First-principles data

formula & space group & system & functional & remark & result & experiment \\
\hline
Ga₂NP & Amm2 & - & PBE+D3(BJ) & - & volume 16.3 A^3/atom & - \\
Ga3Al5N8 & Cm & -1% biaxial strain in the (001) plane & HSE06@PBE & - & theoretical minimum direct band gap 4.683 eV & - \\
La5YO9 & Cm & - & PBEsol & doubtful & directionally averaged hole effective mass (harmonic mean) 2.230 mₑ & - \\
TiMn2Bi & I4/mcm & - & PBE & - & volume 18.3 A^3/atom & - \\
stumpflite (PtSb) & - & - & r²SCAN & - & electronic density of states near the Fermi level (within about 0.2 eV) 0.445 states/eV per atom; ⟨vF⟩ 7.587 10⁵ m/s & - \\
double perovskite MoCoBa₂O₆ & - & - & PBEsol & - & volume 12.8 A^3/atom & volume 13.22 Å³/atom (diffraction) \\
GaAlAs2 & P3m1 & - & PBEsol & - & theoretical band gap 0.93 eV & - \\
RuSnLaKO₆ & F4̄3m & - & MACE-MPA-0 (machine-learned potential) & - & softest optical mode frequency at q = 0 (negative if unstable) -226.8 cm⁻¹ & - \\
Nb₂CrTiN₄ & P3m1 & pressure: 2.5 GPa & PBEsol & - & electronic density of states near the Fermi level (within about 0.2 eV) 0.453 states/eV per atom; spin polarisation of the electronic states near the Fermi level -3.19 %; maximum atom-resolved spin moment 1.736 Bohr magnetons & - \\
metallic rhodium & P6₃/mmc & - & PBE+SOC & - & theoretical band gap 0.00 eV & Rh (Fm-3m): band gap 0 eV (a metal, no gap) \\
C15 CaIr2 & Fd-3m & - & PET-OMAD-S (machine-learned potential) & without LO-TO splitting & ω_max(Γ) 229 cm⁻¹ & - \\
Ni₂RuSi₆ & P3̄m1 & lattice parameters set to RuMo₂Si₆ values & r²SCAN & - & mean nearest-neighbour (NN) spacing 2.407 angstrom; average Ni-site bond length (8 nearest neighbors) 2.546 angstrom & - \\